At the rev-vdW-DF2 level, rhombohedral InSe shows an average volume per atom of 29.9 A^3/atom.
At the PET-OMat-S (machine-learned potential) level, Ni6CuNb (Cmmm) (at 4 GPa) shows an average volume per atom of 11.5 A^3/atom.
At the DFT (LDA) level, zinc-blende Si0.5Ge0.5 (F-43m) (+1.5% biaxial strain in the (111) plane) shows an average volume per atom of 21.7 A^3/atom.
At the HISS level, Cu3ScLuLa (I4/mmm) shows an average volume per atom of 20.6 A^3/atom.
According to PET-MAD-S 1.6 (machine-learned potential), PdAu2Sn4 (R-3m) (+3% uniaxial strain along [0001]) has an average volume per atom of 23.2 A^3/atom.
According to vdW-DF, wurtzite CdO (P6_3mc) (-1% uniaxial strain along [1-100]) has an average volume per atom of 17.7 A^3/atom. When unstrained CdO (Fm-3m) is measured, the volume is 12.95 Å³/atom (diffraction).
According to PET-OMat-S+D3(BJ) (machine-learned potential), Al5GaAs6 (P3m1) has an average volume per atom of 22.8 A^3/atom.
According to DFT (r2SCAN), PdRh2 (I4/mmm) has an average volume per atom of 14.1 A^3/atom.
At the HSE03 level, RuCuAg2 (P4mm) shows an average volume per atom of 15.0 A^3/atom.
According to DFT-PBEsol, AlNiTi (P6_3/mmc) has an average volume per atom of 13.5 A^3/atom.
At the SevenNet-l3i5 (machine-learned potential) level, GaCo2Mg3 (P4/mmm) shows an average volume per atom of 16.2 A^3/atom.
According to DFT (r2SCAN), SnCu2S3 (Imm2) has an average volume per atom of 20.0 A^3/atom. When SnCu2S3 (Cc) is measured, the volume is 20.11 Å³/atom (diffraction).
According to DFT (LDA), ZnRh5 (P4/mmm) (+0.8% biaxial strain in the (001) plane) has an average volume per atom of 13.3 A^3/atom.
At the BEEF-vdW level, full-Heusler GaCo2Hf shows an average volume per atom of 13.8 A^3/atom.
According to DFT (r2SCAN), Cu2GaScO4 (P-6m2) (2 + 2 superlattice) has an average volume per atom of 11.9 A^3/atom.
At the DFT (r2SCAN) level, Ca2LaNbO6 (C2/m) shows an average volume per atom of 14.3 A^3/atom.
At the DFT (r2SCAN) level, wurtzite ZnO (P63mc) shows an average volume per atom of 11.8 A^3/atom. As measured, it has a volume of 11.90 Å³/atom (293 K, diffraction).
According to mBEEF, AlAgSeS (Cc) has an average volume per atom of 23.1 A^3/atom.
At the DFT (LDA) level, Sc3TlC (Pm-3m) shows an average volume per atom of 17.6 A^3/atom.
According to PET-MAD-S 1.6 (machine-learned potential), Si7C (Pmm2) (+1.2% uniaxial strain along [010]) has an average volume per atom of 17.3 A^3/atom.
According to rVV10, SnAl2ZnO6 (P-3m1) has an average volume per atom of 11.6 A^3/atom.
According to PET-MAD-S 1.6 (machine-learned potential), ordered GaTe0.5S0.5 (R3m) (remark: doubtful: it relaxed to a cell whose proportions differ from the given one's by over 8%) has an average volume per atom of 22.9 A^3/atom.
At the WC level, SnCdTe2 (R-3m) shows an average volume per atom of 29.3 A^3/atom.
At the DFT (r2SCAN) level, PdCoSi2 (Pmc2_1) shows an average volume per atom of 13.0 A^3/atom.
According to SG4, Mo3Co3Al2 (R32) (at 8 GPa) has an average volume per atom of 12.7 A^3/atom.
At the DFT-PBEsol level, Pt2Ta (Immm) (at 12 GPa) shows an average volume per atom of 15.0 A^3/atom. When Pt2Ta (Cmcm) at ambient pressure is measured, the volume is 15.90 Å³/atom (diffraction).
According to TPSS, Al2W3Ti3C4 (P3m1) has an average volume per atom of 12.2 A^3/atom.
At the hybrid DFT (HSE06) level, ordered Si0.4375Ge0.5625 (P3m1) (+1.6% uniaxial strain along [0001]) shows an average volume per atom of 21.8 A^3/atom.
At the DFT-PBEsol level, CoCd4 (I4/m) (+2.25% biaxial strain in the (001) plane) shows an average volume per atom of 18.5 A^3/atom.
At the Stillinger-Weber (force field) level, Hg7S2Se3Te2 (R3m) shows an average volume per atom of 28.6 A^3/atom.
At the PET-OMAD-S (machine-learned potential) level, HfSiC2 (Pmc2_1) (-2.4% biaxial strain in the (001) plane) shows an average volume per atom of 12.2 A^3/atom.
At the DFT-PBEsol level, CaAu5Zn (I-4m2) shows an average volume per atom of 18.4 A^3/atom.